DFT results

KTlRuBr6 [P-31c] by r²SCAN+rVV10 => average net Bader charge per K atom 0.85 e, average net Bader charge per Tl atom 0.97 e, average net Bader charge per Ru atom 0.86 e, average net Bader charge per Br atom -0.45 e
NaTlRuF$_{6}$ [No. 149] by r2SCAN meta-GGA => local magnetic moment on Ru 1.19 μB
Hf$_{2}$Ni$_{2}$InSb [No. 122] by r2SCAN meta-GGA => bulk-to-shear modulus ratio 1.64, longitudinal acoustic velocity 4.83 km s⁻¹, sound velocity v$_{T}$ (shear mode) 2.80 km s⁻¹, mean sound velocity v$_{m}$ 3.11 km s⁻¹, Debye temperature θ$_{D}$ 349 K, glass limit of κ$_{lat}$ 0.82 W/(m·K)
Hf3Ir2PdAl3 [P-62m] by r2SCAN meta-GGA => mean atoms-in-molecules (AIM) basin volume for Hf 13.4 Å^3, mean atoms-in-molecules (AIM) basin volume for Ir 28.9 Å^3, mean atoms-in-molecules (AIM) basin volume for Pd 28.4 Å^3, mean atoms-in-molecules (AIM) basin volume for Al 8.9 Å^3
YPtCu4 [F-43m] by r2SCAN meta-GGA => Y 4d PDOS at E$_{F}$ (states/eV/Y atom) 1.41, Pt 5d PDOS at E$_{F}$ (states/eV/Pt atom) 0.17, Cu 3d PDOS at E$_{F}$ (states/eV/Cu atom) 0.20
C$_{9}$H$_{7}$BrCuN$_{3}$O$_{2}$ [No. 2] by r²SCAN+rVV10 => atomic volume 10 Å3/atom; vs expt.: volume = 11.33 Å³/atom (298 K, diffraction)
ZrCoGe3 [Cmmm] by r2SCAN meta-GGA => electric field gradient (EFG) V$_{zz}$ at zirconium nuclei 1.48 ×10²¹ V/m², η of the EFG at Zr 0.72, Zr NQCC (absolute value) 6.29 MHz, position of the highest-frequency peak in the zirconium NQR spectrum 1.74 MHz, electric field gradient (EFG) V$_{zz}$ at cobalt nuclei -2.43 ×10²¹ V/m², η of the EFG at Co 0.49
C$_{7}$H$_{6}$Cl$_{4}$N$_{2}$O$_{2}$ [No. 9] by r²SCAN+rVV10 => electron DOS mass m$_{de}$ 6.4 m_e, effective DOS N$_{c}$ (T = 300 K) 4.1e+20 per cm³, energy difference between the first and second conduction bands 0.00 eV, hole effective mass m$_{p}$* 10 m_e, hole DOS effective mass 9.1 m_e, hole effective density of states (Nv) at room temperature 6.9e+20 per cm³
MgHf$_{4}$S$_{8}$ [No. 12] by r2SCAN meta-GGA => first-neighbor distance r(Hf–S) 2.50 Å, first-neighbor distance r(Mg–S) 2.60 Å
Mg2PdAu [Fm-3m] by r2SCAN meta-GGA => Pd 4d PDOS at E$_{F}$ (states/eV/Pd atom) 0.16, Au 5d PDOS at E$_{F}$ (states/eV/Au atom) 0.053
C$_{20}$H$_{24}$N$_{2}$O$_{6}$S$_{2}$ [No. 2] by r²SCAN+rVV10 => nitrogen 2p occupation number per atom 3.9, normalized first moment of the occupied N 2p projected density of states about the VBM -5.28 eV, sulfur 3p occupation number per atom 1.5, normalized first moment of the occupied S 3p projected density of states about the VBM -7.17 eV
LaAg$_{4}$ [No. 139] by r2SCAN meta-GGA => lanthanum 5d occupation number per atom 2.4, DOS-weighted average of E − E$_{F}$ over occupied La 5d states -2.22 eV, lanthanum 4f occupation number per atom 0.1, DOS-weighted average of E − E$_{F}$ over occupied La 4f states -2.48 eV, silver 4d occupation number per atom 9.8, DOS-weighted average of E − E$_{F}$ over occupied Ag 4d states -4.89 eV